First-principles data

Q: What does GGA-PBEsol give for intermetallic NbRu2Al (110) (space group P4/mmm, #123) (4.3 Å film)?
A: The theoretical band gap is 0.00 eV.

Task: estimate the GGA-PBEsol result for the (001) surface of HfO2 (space group Pbca) (15.1 Å film).
Answer: ionization energy 7.23 eV

Task: estimate the GGA-PBE result for KAgSb2S4 (space group C2).
Answer: volume 29.5 Å³/atom

Task: estimate the TPSS result for InAl2NP2 (space group Pm, #6) (remark: doubtful: the gap is so narrow that the bands may be inverted).
Answer: hole mass (harmonic mean over directions) 0.479 m_e

Q: What does LDA give for beta-AlGaO3 (001) (11.0 Å film)?
A: The ionization energy is 7.13 eV.

Task: estimate the optB88-vdW result for the (001) surface of ε-Ag3Sn (space group Pmmn) (10.5 Å film).
Answer: density of states within about 0.2 eV of the Fermi level 0.308 states/eV per atom

Q: What does GGA-PBE give for Cs6OBr3Cl (space group R-3c, #167) (remark: doubtful: it includes the strain energy of another functional's geometry)?
A: The energy of mixing from Cs6OCl4 and Cs6OBr4 in the R-3c structure is -6.326 meV/atom.

Task: estimate the rev-vdW-DF2 result for a neutral V_Cu center in cuprite copper(I) oxide (24-atom cell, Cu-rich) (remark: doubtful: it includes the strain energy of another functional's geometry).
Answer: formation energy 0.73 eV

Task: estimate the r²SCAN result for VTiCN (110) (space group P4/mmm, #123) (10.4 Å film).
Answer: theoretical band gap 0.00 eV

Q: What does GGA-PBE give for TiNbGe4 (titanium niobium germanide) (space group Amm2, #38)?
A: The volume is 16.7 Å³/atom.

Task: estimate the PBE+D3(BJ) result for a sheet of Nb5S8 (space group C2/m) (2 layers).
Answer: mean distance to the nearest neighbour 2.453 Å, height between the outermost atoms 21.76 Å and mean spacing of the layers 12.20 Å

Q: What does GFN1-xTB (tight binding) give for ordered In0.25Ga0.75Sb0.25P0.75 (space group R3m, #160)?
A: The volume is 24.4 Å³/atom.

Task: estimate the SCAN result for Al3Ti4Si4Ge (space group C2, #5).
Answer: theoretical band gap 0.00 eV

Q: What does r²SCAN give for Ga2SbBi (11-20) (space group R3m, #160) (11.2 Å film)?
A: The ionization energy is 4.40 eV.

Q: What does GGA-PBEsol give for Ta2CAl (11-20) (space group R-3m, #166) (4.6 Å film)?
A: The work function is 3.83 eV.

Q: What does LDA give for a nanosheet of ordered GeS0.25Se0.25Te0.5 (space group Pm, #6) (1 layer) (remark: doubtful)?
A: The cleavage energy is 0.39 J/m2.

Task: estimate the GGA-PBE result for GaBi (space group P4/nmm).
Answer: lattice constant a 4.657 Å and lattice constant c 5.085 Å

Task: estimate the GGA-PBEsol result for ScYSi3N4O3 (space group Cmm2, #35).
Answer: formation energy -2.14 eV/atom

Task: estimate the GGA-PBEsol result for intermetallic CoPtNi (space group P4/nmm, #129).
Answer: volume 12.1 Å³/atom

Q: What does GGA-PBE give for a Ge_As center in ordered Ta0.5Nb0.5As0.5P0.5 (space group Imm2, #44) (1 in 9) (remark: doubtful)?
A: The substitution energy is 0.90 eV.

Task: estimate the GGA-PBE result for copper gallium telluride (11-20) (space group R-3m, #166) (8.1 Å film).
Answer: density of states within about 0.2 eV of the Fermi level 0.454 states/eV per atom

Q: What does rev-vdW-DF2 give for WMoReS6 (tungsten molybdenum rhenium sulfide) (space group Cm, #8)?
A: The volume is 17.7 Å³/atom.

Q: What does PET-OMAD-S (machine-learned potential) give for the (10-10) face of Ta2NbC3 (tantalum niobium carbide) (space group P-3m1, #164) (8.2 Å film)?
A: The surface energy is 3.63 J/m2.

Q: What does GGA-PBEsol give for vanadium(III) oxychloride (space group Pmmn, #59)?
A: The net magnetic moment is 0.67 μB/atom.

Task: estimate the mBJ result for yttrium orthoaluminate (space group R-3c, #167).
Answer: theoretical band gap 6.09 eV

Task: estimate the HSE06@PBE result for Bi2Sb2Se3S3 (space group Cm).
Answer: theoretical band gap 0.69 eV

Q: What does GGA-PBEsol give for Pb substituting for Ga (site 1 of 2) in In2GaP3 (space group P3m1) (1 in 6) (remark: doubtful)?
A: The net spin moment of the cell is 0.109 μB and the largest spin moment on one atom is 0.014 μB.

Task: estimate the GGA-PBE result for zinc blende cadmium sulphide (110) (space group F-43m, #216) (18.5 Å film).
Answer: theoretical band gap 1.41 eV
In experiments on bulk CdS (sphalerite, F-43m), the band gap is 2.42 eV (298 K).

Q: What does PBE+D3(BJ) give for beta-H2CdO2?
A: The volume is 10.0 Å³/atom.
Measurements on H2CdO2 (Cm) find a volume of 9.85 Å³/atom (diffraction).

Task: estimate the LDA result for CrAg3O4Br (space group P4/nmm, #129).
Answer: highest zone-centre vibration of the computed cell 867.1 cm⁻¹ and hole mass (harmonic mean over directions) 1.222 m_e

Task: estimate the RPBE result for TiMo3N4 (titanium molybdenum nitride) (space group P-6m2, #187).
Answer: density of states within about 0.4 eV of the Fermi level 0.442 states/eV per atom

Q: What does GGA-PBE give for LuRu2Si2 (space group I4/mmm)?
A: The density of states within about 0.4 eV of the Fermi level is 0.483 states/eV per atom.